Simulation summary

formula & space group & system & functional & remark & result & measured \\
\hline
Pb$_4$PdPtBa$_2$ & Amm2 & - & MS-B86bl & doubtful: it includes the strain energy of another functional's geometry & ΔE$_f$ -0.6 eV atom⁻¹ & - \\
RbKCsP & P63mc & - & sX-LDA & doubtful: the gap is so narrow that the bands may be crossed or inverted & calculated E$_g$ (direct) 0.283 eV & - \\
NiPdCo$_2$Fe$_4$ & P4mm & at 2 GPa & r2SCAN & - & total magnetic moment per atom 2.1 μB/atom & - \\
RuMn2Al3 & P4/mmm & - & LDA & - & total magnetic moment per atom 0.7 μB/atom & - \\
Al$_4$PtCoRh$_2$ & R$\bar{3}$m & (0001)-plane biaxial strain: +2% & PBEsol & - & DOS within ~0.2 eV of E$_F$ 0.488 states/eV per atom; electron spin polarization in an energy window around E$_F$ 20.32 %; largest on-site spin moment 0.671 μB; E$_{strain}$ 12.11 meV per atom; mean in-plane stress (negative in compression) 7.395 GPa & - \\
TiCdK$_2$O$_4$ & I$\bar{4}$ & +2.25% shear, axes [001] and [110] & PBEsol & - & E$_{strain}$ 0.641 meV per atom; shear stress σ$_s$ 0.528 GPa & - \\
BAl3As2P2 & Pm & - & SevenNet-0 (machine-learned potential) & - & compression modulus 82 GPa & - \\
LiNbO3-type magnesium metatitanate & - & (0001)-plane biaxial strain: -2% & PBEsol & - & V/N 10 Å3/atom & unstrained MgTiO3 (R-3): volume = 10.25 Å³/atom (diffraction) \\
inverse Heusler CoMn$_2$Ge & - & (001)-plane biaxial strain: -2.25% & LDA & - & atomic orbital magnetic moment (most magnetic element) 0.012 μB; E$_{strain}$ 6.040 meV per atom; mean in-plane stress (negative in compression) -3.994 GPa & - \\
Pd$_2$Co & Cmcm & parallel spin configuration & PBEsol & - & total magnetic moment per atom 0.9 μB/atom & - \\
RhCdCl$_6$ & R$\bar{3}$ & - & r2SCAN & - & R(589 nm) 20.34 %; refractive index at a wavelength of 589 nm 2.617; k at 589 nm 0.239; refractive index at a wavelength of 193 nm 1.129; k at 193 nm 0.612 & - \\
C$_2$CuN$_2$Se$_2$ & C2/m & at 0.5 GPa & r²SCAN+D4 & - & electron spin polarization in an energy window around E$_F$ -12.45 % & - \\
AgAuLa$_2$Mg$_4$ & Amm2 & (010)-plane biaxial strain: +3.6% & PET-MAD-S 1.6 (machine-learned potential) & - & V/N 25 Å3/atom & - \\
manganese tetraboride (MnB$_4$) & Immm & parallel spin configuration & PBEsol & - & lattice parameter a 2.932 Å; unit-cell edge length b 4.587 Å; lattice parameter c 5.346 Å; crystal density 4.536 g/cm3; average nearest-neighbor distance ⟨d$_{NN}$⟩ 1.773 Å & MnB4 (monoclinic): density = 4.45 g/cm³ (theoretical density) \\
C6H12N2PdS4 & P-1 & at 1.5 GPa & DD-r²SCANH & - & calculated VBM–CBM gap 4.3 eV & - \\
titanium sesquioxide (Ti$_2$O$_3$) & Ia$\bar{3}$ & using the Mn$_2$O$_3$ cell parameters & MACE-MPA-0 (machine-learned potential) & - & longitudinal wave speed c$_L$ in a polycrystal 6.592 km s⁻¹; transverse elastic wave velocity in the polycrystal 3.121 km s⁻¹; elastic-constant Debye temperature T$_D$ 467.4 K & unstrained Ti2O3 (α-Al2O3 type (trigonal), R-3c): Debye temperature = 689.6 K (single crystal, 300 K, from elastic constants, from Hill average moduli, ultrasonic pulse); unstrained Ti2O3 (α-Al2O3 type, R-3c): longitudinal speed of sound = 8.523 km/s (300 K, Hill average of single-crystal constants, ultrasonic pulse), transverse speed of sound = 4.543 km/s (296 K, Hill average of single-crystal constants, ultrasonic pulse) \\
Li3POSe3 & Cm & - & r2SCAN & - & V/N 19 Å3/atom & - \\
nitronium nitrate (nitrogen pentoxide) & - & at 2 GPa & HSE06+D3 & - & lattice parameter a 5.358 Å; lattice parameter c 6.253 Å; crystal density 2.308 g/cm3; average nearest-neighbor distance ⟨d$_{NN}$⟩ 1.194 Å; minimum first-shell distance around N 1.122 Å; longest N–neighbour distance in the first coordination sphere 1.249 Å & N2O5 (P63/mmc) at ambient pressure: a = 5.45, c = 6.66 Å (293 K); N2O5 (hexagonal, P63/mmc) at ambient pressure: density = 2.05 g/cm³ (288 K) \\
SnMnTl$_4$F$_{12}$ & R$\bar{3}$m & (0001)-plane biaxial strain: -0.5% & r2SCAN & - & relative change in the (0001) interplanar spacing 0.615 % & - \\
Pb$_3$Si$_4$C$_2$Ge$_5$ & R3m & - & r2SCAN & - & ΔE$_f$ 0.6 eV atom⁻¹ & - \\
C$_{32}$H$_{34}$N$_2$O$_2$S$_2$ & P$\bar{1}$ & at 3 GPa & r²SCAN+D3(BJ) & - & lattice parameter a 4.670 Å; unit-cell edge length b 7.866 Å; lattice parameter c 15.25 Å; crystal density 1.621 g/cm3; average nearest-neighbor distance ⟨d$_{NN}$⟩ 1.162 Å; minimum first-shell distance around N 1.377 Å & C32H34N2O2S2 (P-1): a = 5.055, b = 8.317, c = 16.473 Å (single crystal, 173 K, single-crystal X-ray diffraction, on the paper's own axes) \\
RuNiF6 & R-3 & on the lattice of FeNiF6 & r2SCAN & - & average nearest-neighbor distance ⟨d$_{NN}$⟩ 1.932 Å; average nearest-neighbor distance at the 6-coordinate Ru site 1.927 Å & - \\
Ba2Mo3O8 & C2/m & - & PET-OMat-S (machine-learned potential) & without LO-TO splitting & maximum zone-center phonon frequency (no LO-TO splitting) 615 cm-1 & - \\
diindium triselenide (In$_2$Se$_3$) & R$\bar{3}$m & using the In$_2$S$_3$ cell parameters & LDA (VWN) & - & DOS within ~0.2 eV of E$_F$ 0.163 states/eV per atom & - \\
GaIn$_4$B$_2$P$_7$ & Imm2 & (010)-plane biaxial strain: +1% & r2SCAN & - & onset energy of strong light absorption (abs. coeff. 10/μm) 2.322 eV; R(589 nm) 34.55 %; refractive index at a wavelength of 589 nm 3.824; k at 589 nm 0.314; refractive index at a wavelength of 193 nm 1.477; k at 193 nm 2.704 & - \\
ZnRh$_2$Ba$_2$ & R$\bar{3}$m & (10$\bar{1}$0)-plane biaxial strain: +1.6% & PBEsol & - & E$_{strain}$ 2.104 meV per atom; mean in-plane stress (negative in compression) 0.769 GPa & - \\
Cu$_2$CsP & I4$_1$/amd & - & PBEsol & - & V/N 29 Å3/atom & - \\
Zn$_5$MgSe$_2$Te$_4$ & P3m1 & using the MgCd$_5$Se$_2$Te$_4$ cell parameters & HSE06 & - & calculated E$_g$ (direct) 1.114 eV & - \\
Tl2Ni3Se4 & Fmmm & +3.6% shear strain between [010] and [100] & optB88-vdW & - & E$_{strain}$ 1.365 meV per atom; shear stress σ$_s$ 0.486 GPa & - \\
Ni$_2$FeMn & Pmmm & ε = +3% along [001], all other strain components zero & PBEsol & not the ground state & total magnetic moment per atom 1.3 μB/atom & - \\
CoV$_3$ & Pm$\bar{3}$n & ε_[001] = -1%, uniaxial & r²SCAN+rVV10 & - & V/N 12 Å3/atom & - \\
Zr4N4AtI3 & P-1 & - & SOGGA & - & calculated VBM–CBM gap 1.0 eV & - \\